Ir3 Ru4 in No. 156, 12 GPa by TPSS → density of states within about 0.4 eV of the Fermi level 0.831 states/eV per atom
RuPdPt2Ge4 in Pm by SCAN → density of states within about 0.2 eV of the Fermi level 0.198 states/eV per atom
Al2 Ga1 O6 Sc1 in No. 146, +3.6% equibiaxial strain in (10-10), other strain components zero by DFT-LDA → mean distance to the nearest neighbour 1.922 Å, shortest distance from Sc to its first shell of neighbours 2.032 Å, longest distance from Sc to its first shell of neighbours 2.245 Å
Cd2 Mn1 O4 in No. 69 by DFT (PBEsol) → largest spin moment on one atom 2.505 μB
alpha-alane (AlH3), -2.25% equibiaxial strain in (10-10), other strain components zero by DFT (PBEsol) → calculated smallest direct gap 2.912 eV [measured: unstrained AlH3 (R-3c): optical gap 3.72 eV (powder, UV-vis diffuse reflectance absorption edge)]
Ba1 O9 Sr2 Ti3 in No. 123 by DFT (PBEsol) → volume 12.1 Å³ per atom
ordered Al0.5In0.5As in No. 164 by rVV10 → volume 26.5 Å³ per atom
NbMo4 in R-3m by LAK → density of states within about 0.2 eV of the Fermi level 0.738 states/eV per atom
cubic perovskite CsCdF3 in No. 221 by DFT-LDA → calculated smallest direct gap 4.617 eV
Cd5 Hg1 S1 Te5 in No. 8 by PET-OMat-S (machine-learned potential) → lowest optical phonon at the zone centre (negative if imaginary) 21.85 cm⁻¹
FeZn13 in C2/m, +1% biaxial strain in the (001) plane by r2SCAN meta-GGA → volume 14.1 Å³ per atom [measured: unstrained FeZn13 (C2/m): volume 14.66 Å³/atom (293 K, diffraction)]
Al2 La1 O6 Yb1 in No. 164, 10 GPa by DFT (PBEsol) (remark: 4f levels left out) → hole mass (harmonic mean over directions) 1.666 m_e
ordered Hf0.25Zr0.5Ti0.25O2 in No. 115 by SevenNet-0 (machine-learned potential) → volume 11.2 Å³ per atom
ordered In0.4Al0.6P0.6As0.4 in No. 160, biaxially strained by +1.6% in the (0001) plane by PET-OMAD-S (machine-learned potential) → energy relative to the unstrained cell 5.329 meV/atom, mean in-plane stress, positive in tension 2.235 GPa
O3 Sc1 Y1 in No. 155 by r2SCAN+rVV10 (remark: doubtful) → hole mass (harmonic mean over directions) 1.943 m_e
Co1 Mo2 Ru1 Ta4 in No. 166, biaxially strained by -2% in the (0001) plane by DFT (PBEsol) → net moment 0.14 μB per atom
Hf2 V1 Zr1 in No. 44, +1% equibiaxial strain in (001), other strain components zero by DFT (PBE) → net moment 0.47 μB per atom
Au5Bi in R32, +0.8% uniaxial strain along [1-100] by DFT (PBE) → density of states within about 0.2 eV of the Fermi level 0.256 states/eV per atom, energy relative to the unstrained cell -0.011 meV/atom, uniaxial stress, positive in tension -0.046 GPa
Hf2 N5 Nb2 Zr1 in No. 107 by r2SCAN meta-GGA → density of states within about 0.2 eV of the Fermi level 0.345 states/eV per atom
Ba1 Nb1 Sb2 in No. 139, lattice fixed to that of BaWSb2 by RPBE (remark: doubtful) → density of states within about 0.2 eV of the Fermi level 0.559 states/eV per atom
ordered CdS0.5Se0.5 in No. 156, biaxially strained by +0.75% in the (0001) plane by Stillinger-Weber (force field) (remark: without LO-TO splitting) → top optical phonon 360 cm⁻¹
CdI2-type MgI2 in P-3m1 by r2SCAN+rVV10 → calculated band gap 4.06 eV
ordered Ga0.5Al1.5S3 in No. 148 by SevenNet-l3i5 (machine-learned potential) → volume 18.5 Å³ per atom
O2 Pb1 Zn1 in No. 166 by rev-vdW-DF2 (remark: doubtful) → density of states within about 0.2 eV of the Fermi level 0.033 states/eV per atom
ordered GaAl0.5In0.5NAs in No. 156 by MACE-MPA-0 (machine-learned potential) → volume 17.8 Å³ per atom
ordered Mg0.5Cd0.5Sc2O4 in No. 216 by MACE-MPA-0 (machine-learned potential) → longitudinal speed of sound in a polycrystal 7.209 km/s, transverse speed of sound in a polycrystal 3.808 km/s, elastic Debye temperature 542.0 K
wurtzite AlAs in No. 186 by GFN1-xTB (tight binding) → volume 21.7 Å³ per atom [measured: AlAs (F-43m): volume 22.67 Å³/atom (diffraction)]
B1 Ga1 P2 in No. 115, 5 GPa by GW (G0W0 from PBE) → calculated smallest direct gap 1.337 eV
fcc Al by r2SCAN+D3(BJ) → volume 15.6 Å³ per atom [measured: volume 16.60 Å³/atom (diffraction)]
In2 O3 in No. 160 by RPBE+D3 → energy relative to the R-3c structure 71.25 meV/atom
ordered Hf0.5Zr0.5O2 in No. 115 by DFT (PBEsol) → mean electron mass 0.82 electron masses
Eu3AlSb3 in Cmce by PBE+U → lattice constant a 20.39 Å, lattice constant b 6.890 Å, lattice constant c 13.52 Å